According to PBEsol, MoIr in Pm-3m, no. 221 has an E_form of 0.34 eV per atom. At the PBEsol level, PbHgTe2 in P4/mmm, no. 123 (fixed CdHgTe2 cell) shows an arithmetic mean of the Voigt and Reuss shear moduli of 20.81 GPa, a Hill Young's modulus E_H of 57.52 GPa, a stiffness matrix element C11 of 112.0 GPa, a stiffness matrix element C12 of 92.84 GPa, a stiffness matrix element C13 of 38.32 GPa and a stiffness matrix element C33 of 169.7 GPa. In experiments on Pd2Si (P-62m), the density is 9.59 g/cm³. According to PBEsol, Pd2Si in Pnma has a crystal density of 9.547 g/cm3, a mean nearest-neighbor separation of 2.384 Å, a lattice parameter along the a axis of 6.228 Å, a cell parameter along the b axis of 3.692 Å, a unit-cell edge length c of 7.289 Å and a mean bond length between the Pd site and its 13 nearest neighbours of 2.806 Å. When GeS (orthorhombic, Pnma) is measured, the formation enthalpy is -69 kJ/mol. According to rev-vdW-DF2, GeS in P63/mmc has an E_form of -0.26 eV per atom. According to GFN1-xTB (tight binding), Al3P2As in Imm2, no. 44 has a compression modulus of 69 GPa. At the r2SCAN level, ordered Hf0.5Ti0.5Se2 in Cmmm, no. 65 shows a lattice parameter along the a axis of 8.834 Å, a cell parameter along the b axis of 8.921 Å, a unit-cell edge length c of 3.707 Å, a crystal density of 6.164 g/cm3, a mean nearest-neighbor separation of 2.557 Å and a minimum first-shell coordination distance d_min of Hf of 2.598 Å. When MgTe (P63mc) at ambient pressure is measured, the volume is 32.42 Å³/atom (diffraction). According to PBE+D3(BJ), wurtzite MgTe in P63mc (at 3 GPa) has a cell volume per atom of 30.8 A^3/atom. According to MACE-MPA-0 (machine-learned potential), ordered Cd0.5Zn0.5S in P3m1, no. 156 (remark: without LO-TO splitting) has a highest optical phonon frequency at Γ of 304 cm⁻¹. Experiment gives In (I4/mmm) a Young's modulus of 10.8 GPa (annealed). Experiment gives In (tetragonal, I4/mmm) a shear modulus of 3.8 GPa. At the PBE level, fcc indium shows a DOS within ~0.2 eV of E_F of 0.485 states/eV per atom, an average band velocity magnitude at E_F of 13.65 10⁵ m/s, an arithmetic mean of the Voigt and Reuss shear moduli of 3.05 GPa, a Hill Young's modulus E_H of 8.89 GPa, a stiffness matrix element C11 of 35.60 GPa and a stiffness matrix element C12 of 34.65 GPa. At the HSE03 level, VNbO4 in Cmmm, no. 65 (ferromagnetic (001) planes stacked antiferromagnetically) shows a net spin moment of 0.00 μB/atom. According to PBE+U, Na2FeGe2O6 in Fdd2, no. 43 has a max. atomic spin moment m_s of 3.710 μ_B. As measured, unstrained Rb2TeCl6 (Fm-3m) has an optical gap of 2.38 eV (300 K, diffuse reflectance). According to PBE0@PBE, vacancy-ordered double perovskite rubidium hexachlorotellurate (under biaxial strain of -3.6% in the (001) plane) has a calculated band-gap energy of 3.98 eV. According to PBE, InGaScAlO6 in Cm, no. 8 (under biaxial strain of -1.5% in the (001) plane) has an electron effective mass m* of 0.34 m_0. At the PBE level, VAsBr in Cmmm, no. 65 (P = 4 GPa) shows a DOS within ~0.4 eV of E_F of 0.578 states/eV per atom and a max. atomic spin moment m_s of 1.550 μ_B. At the PBEsol level, Sc2Ni2SnS in R3m, no. 160 shows an E_form of -0.82 eV per atom. At the PBEsol level, NaLi2CuO2 in I4mm shows a crystal density of 3.166 g/cm3, a mean nearest-neighbor separation of 1.930 Å, a lattice parameter along the a axis of 3.616 Å, a unit-cell edge length c of 10.62 Å and a mean bond length between the Na site and its 13 nearest neighbours of 2.660 Å.